At the DFT-r2SCAN level, YOs$_{2}$Ge$_{2}$ (I4/mmm, #139) shows a density of states within about 0.2 eV of the Fermi level of 0.578 states/eV per atom, a shear modulus (Hill average) of 71.81 GPa, a Young's modulus (Hill average) of 187.7 GPa, an elastic constant C11 of 258.3 GPa, an elastic constant C12 of 103.1 GPa and an elastic constant C13 of 122.3 GPa.
According to DFT-r2SCAN, ordered ZnS$_{0.25}$Se$_{0.75}$ (Pmm2, #25) has a transverse speed of sound in a polycrystal of 2.500 km/s and an elastic Debye temperature of 297.1 K.
At the HLE17 level, α-quartz silicon(IV) oxide (P3$_{2}$21, #154) shows an onset of strong absorption (10 per μm) of 8.914 eV, a reflectance at 589 nm of 3.642 %, a refractive index at 589 nm of 1.472, an extinction coefficient at 589 nm of 0.000, a refractive index at 193 nm of 1.574 and an extinction coefficient at 193 nm of 0.000. When SiO2 (P3221) is measured, the refractive index is 1.544 (quartz, optical frequencies).
At the LDA+U level, Pb$_{2}$FeTaO$_{6}$ (lead ferrotantalate) (P4/mmm, #123) (biaxial ε$_{∥}$ = -3.6%, (110) plane) (remark: not the ground state) shows a largest spin moment on one atom of 4.188 μB. When unstrained Pb2FeTaO6 (alloy, R3m) is measured, the ordered moment is 3.08 μB (for Fe, 10 K, neutron powder diffraction).
According to DFT-r2SCAN, MnPtZn$_{2}$ (I4/mmm, #139) (under 3 GPa pressure) has a lattice constant a of 3.893 Å, a lattice constant c of 7.281 Å, a density of 11.46 g/cm³, a mean distance to the nearest neighbour of 2.665 Å and a mean distance from the Pt site to its 12 nearest neighbours of 2.694 Å.
At the DFT-HSE06 level, Co3AgAl4 (P3m1) shows a calculated band gap of 0.00 eV.
According to rVV10, TiNi$_{6}$Ga (P4/mmm, #123) (applied [100]–[001] shear of +5.4%) has a density of states within about 0.2 eV of the Fermi level of 0.768 states/eV per atom.
According to DFT-PBEsol, Pb3Sc2O6 (I4/mmm) has a lowest optical phonon at the zone centre (negative if imaginary) of -87.04 cm⁻¹.